Computed values

formula; symmetry; case; functional; remark; computed direct band gap [eV]; expt.
BiCa4Te2I; I4/mmm; -; r2SCAN+rVV10; -; 1.301; -
CaLiSb(0 0 1) surface; Pnma; film 12.3 angstroms in thickness; HSE06 hybrid DFT; -; 1.289; -
Hf2SSe3; Pmn21; atomically thin sheet, 3-layer-thick film; r2SCAN+D3(BJ); -; 0.912; bulk Hf2SSe3 (alloy, P-3m1): band gap = 1.35 eV (300 K, optical absorption edge)
RbHS; Cmcm; -; HSE06 hybrid DFT; -; 4.146; -
Cu2InGaSe2Te2; C2; (100) surface, 8.8 Å film; HSE06 hybrid DFT; -; 1.781; -
AlIrRuZr; F-43m; -; HSE06 hybrid DFT; -; 0.749; -
HgLiRbF6; P312; -; HSE12s+SOC; doubtful; 0.717; -
Pb3SeTe2; P4/nmm; (110) surface, 9.6 Å film; r2SCAN+rVV10; -; 0.936; -